DFT results

MgZnO2 (space group P3m1, #156)
functional: GGA-PBEsol
lowest zone-center optical phonon frequency (negative if imaginary): 130.8 1/cm
mean high-frequency relative permittivity: 3.804
zero-frequency electronic refractive index (directional average): 1.950

Cd2AsI (space group R3m, #160)
functional: LDA
lowest zone-center optical phonon frequency (negative if imaginary): 28.72 1/cm

Mg2CdZnO4 (space group P4mm, #99)
functional: SevenNet-l3i5 (machine-learned potential)
lowest zone-center optical phonon frequency (negative if imaginary): 83.27 1/cm

Pb2ZrTiO6 (PZT 50/50) (space group R3m, #160)
functional: GGA-PBEsol
lowest zone-center optical phonon frequency (negative if imaginary): -67.25 1/cm
mean high-frequency relative permittivity: 6.913
zero-frequency electronic refractive index (directional average): 2.629
extraordinary minus ordinary refractive index: -0.095
experimental value: PbZr0.5Ti0.5O3 (alloy, P4mm): refractive index = 2.54 (film, ellipsometry at 633 nm); PbZr0.5Ti0.5O3 (perovskite, P4mm): electronic permittivity = 5.64 (film, spectroscopic ellipsometry)

NaCl-type cesium fluoride, +3% (001) biaxial strain, out-of-plane dimension fixed
functional: PBEsol+D3
lowest zone-center optical phonon frequency (negative if imaginary): 107.5 1/cm

Ag2SnBr4Cl2 (space group I4/mmm)
functional: GGA-PBEsol
lowest zone-center optical phonon frequency (negative if imaginary): -104.7 1/cm

CaC2-type lanthanum dicarbide, +1.6% strain along the [001] axis, no transverse cell relaxation
functional: r²SCAN
lowest zone-center optical phonon frequency (negative if imaginary): 285.4 1/cm

Cd2SSe (space group P3m1), -4.5% biaxial strain in the (0001) plane
functional: Stillinger-Weber (force field)
lowest zone-center optical phonon frequency (negative if imaginary): 85.29 1/cm